* CaGeAs2O8 [C2/m]: HSE volume 12.6 Å³ per atom
* fergusonite LuNbO4 [C2/c], [010] axis strained uniaxially by +2%: r2SCAN+SOC volume 12.0 Å³ per atom
* MoCr2C [Cmcm], +1.5% uniaxial strain along [100]: PET-OMat-S (machine-learned potential) volume 10.7 Å³ per atom
* LaCoAl4 [Cmcm]: GGA-PBEsol volume 18.1 Å³ per atom [experiment: LaCoAl4 (Pmma): volume = 18.40 Å³/atom (diffraction)]
* SrCa2NP [P4/mmm]: PBEsol+D3(BJ) volume 21.2 Å³ per atom
* Zn3Mg3Se5Te [C2/m]: r²SCAN volume 20.8 Å³ per atom
* HgGe3C2 [P3m1]: r²SCAN volume 16.8 Å³ per atom
* ordered Mg0.25Zn0.75Po [P-43m]: r²SCAN volume 33.0 Å³ per atom
* bcc Sb, at p = 2 GPa: HSE volume 25.4 Å³ per atom [experiment: Sb (R-3m) at ambient pressure: volume = 29.96 Å³/atom (4 K, diffraction)]
* V3Cr3Ge2 [R32]: GGA-PBEsol volume 12.3 Å³ per atom
* MgAu2In [Fm-3m]: GGA-PBEsol volume 18.3 Å³ per atom
* bcc Ar, at p = 6 GPa: r2SCAN+D3(BJ) volume 24.5 Å³ per atom